DFT results

When copper iron sulfide (CuFeS₂) (I-42d, no. 122) is calculated with r2SCANh, the largest local moment is 3.59 μ_B and the magnetic polarization J is 0.00 T. Measurements on CuFeS2 (I-42d) find an ordered moment of 3.85 μB (chalcopyrite, tetragonal, for Fe, powder neutron diffraction).
We ran PBE force theorem on MnTcO₃ (P-1, no. 2) (transition: Néel) and found that its Curie–Weiss temperature from the magnetic force theorem is -471 K.
We ran r2SCAN+U on LiFeCr₂O₈ (C2/m, no. 12) and found that its calculated E_g^dir is 2.19 eV.
When RbAlGe₂O₆ (Cmcm, no. 63) is calculated with hybrid DFT (HSE06), the calculated band-gap energy is 5.89 eV.